At the PET-OMAD-S (machine-learned potential) level, AuSiSr [#51] shows a lowest q = 0 optical phonon frequency ν_opt (minus sign if imaginary) of 50.50 cm-1.

At the WC level, Pd₇Ti [#139] (+2.4% biaxial strain in the (100) plane) shows a calculated band gap of 0.00 eV.

When unstrained AlNbRu2 (Fm-3m) is measured, the volume is 14.43 Å³/atom (diffraction). According to SevenNet-0 (machine-learned potential), Heusler AlNbRu₂ (-0.8% uniaxial strain along [001]) has a volume per atom of 14.9 Å³/atom.

According to RPA@r2SCAN, PbSnS2 [Pmc21] (remark: doubtful: it includes the strain energy of another functional's geometry) has a formation energy of -0.63 eV per atom.